Task: estimate the GGA-PBE result for SnSi2Ge3 [Cm].
Answer: unit-cell parameter a 7.099 angstrom, unit-cell edge length b 12.30 angstrom, lattice parameter c 7.107 angstrom, volumetric mass density 4.456 g/cc, ⟨d_NN⟩ 2.458 angstrom and lattice angle β of the conventional cell 109.4 deg

Task: estimate the GGA-PBE result for ordered Sn0.5Ge0.25Si0.25 [R3m].
Answer: unit-cell parameter a 4.345 angstrom, lattice parameter c 21.27 angstrom, volumetric mass density 4.843 g/cc, ⟨d_NN⟩ 2.646 angstrom, minimum distance from Sn to its nearest neighbors 2.632 angstrom and longest Sn bond length in the first coordination shell 2.688 angstrom

Q: What does GGA-PBE give for Ba3WS6 [Fm-3m]?
A: The unit-cell parameter a is 10.54 angstrom, the volumetric mass density is 4.466 g/cc, the ⟨d_NN⟩ is 2.699 angstrom, the minimum distance from W to its nearest neighbors is 2.374 angstrom and the longest W bond length in the first coordination shell is 2.374 angstrom.

Task: estimate the GGA-PBEsol result for Zr2GeSiS2 [P-4m2] (-0.8% biaxial strain in the (001) plane).
Answer: unit-cell parameter a 3.532 angstrom, lattice parameter c 8.028 angstrom, volumetric mass density 5.760 g/cc, ⟨d_NN⟩ 2.593 angstrom, minimum distance from Ge to its nearest neighbors 2.497 angstrom and longest Ge bond length in the first coordination shell 2.814 angstrom

Q: What does GGA-PBE give for YScInN3 [P3m1] (-1.5% biaxial strain in the (0001) plane)?
A: The unit-cell parameter a is 3.305 angstrom, the lattice parameter c is 8.105 angstrom, the volumetric mass density is 6.296 g/cc, the ⟨d_NN⟩ is 2.312 angstrom, the minimum distance from In to its nearest neighbors is 2.335 angstrom and the longest In bond length in the first coordination shell is 2.367 angstrom.

Task: estimate the rev-vdW-DF2 result for GeAs2CTe5 [P3m1].
Answer: unit-cell parameter a 3.994 angstrom, lattice parameter c 16.29 angstrom, volumetric mass density 6.435 g/cc and ⟨d_NN⟩ 2.754 angstrom

Q: What does GGA-PBEsol give for CdFe2O4 [I41/amd]?
A: The unit-cell parameter a is 6.020 angstrom, the lattice parameter c is 8.942 angstrom, the volumetric mass density is 5.905 g/cc and the ⟨d_NN⟩ is 2.015 angstrom.
In experiments on CdFe2O4 (spinel, Fd-3m), the density is 5.76 g/cm³ (X-ray density).

Q: What does LDA give for alpha-cristobalite SiO2 [P41212]?
A: The unit-cell parameter a is 4.928 angstrom, the lattice parameter c is 6.837 angstrom, the volumetric mass density is 2.404 g/cc, the ⟨d_NN⟩ is 1.610 angstrom, the minimum distance from O to its nearest neighbors is 1.610 angstrom and the longest O bond length in the first coordination shell is 1.611 angstrom.
As measured, it has a = 4.971, c = 6.918 Å (tetragonal) and a density of 2.3 g/cm³ (low cristobalite, 296 K).

Task: estimate the GGA-PBEsol result for ε-Ag3Sn [Pmmn] (+2.4% biaxial strain in the (001) plane).
Answer: unit-cell parameter a 4.883 angstrom, unit-cell edge length b 6.062 angstrom, lattice parameter c 5.009 angstrom, volumetric mass density 9.907 g/cc, ⟨d_NN⟩ 2.894 angstrom and minimum distance from Sn to its nearest neighbors 2.904 angstrom
When Ag3Sn (Pmmn) is measured, a = 2.99, c = 4.81 Å (on the paper's own axes). When unstrained Ag3Sn (Pmmn) is measured, the density is 9.83 g/cm³ (aged filings).

Q: What does PBE+U give for HgV2P4O14 [P-1]?
A: The unit-cell parameter a is 4.954 angstrom, the unit-cell edge length b is 6.973 angstrom and the lattice parameter c is 8.305 angstrom.
When it is measured, a = 4.848, b = 6.892, c = 8.077 Å (single crystal, single-crystal X-ray diffraction, on the paper's own axes).

Task: estimate the r²SCAN result for ordered Sn0.5Ge0.5 [F222].
Answer: unit-cell parameter a 3.061 angstrom, unit-cell edge length b 7.704 angstrom, lattice parameter c 23.60 angstrom, volumetric mass density 6.850 g/cc, ⟨d_NN⟩ 2.801 angstrom and shortest interatomic distance involving Sn 2.853 angstrom

Q: What does r²SCAN give for HfZr2Nb2N5 [R3m] (+1.6% biaxial strain in the (0001) plane)?
A: The unit-cell parameter a is 3.237 angstrom, the lattice parameter c is 38.33 angstrom, the volumetric mass density is 8.834 g/cc, the ⟨d_NN⟩ is 2.247 angstrom, the minimum distance from N to its nearest neighbors is 2.219 angstrom and the longest N bond length in the first coordination shell is 2.332 angstrom.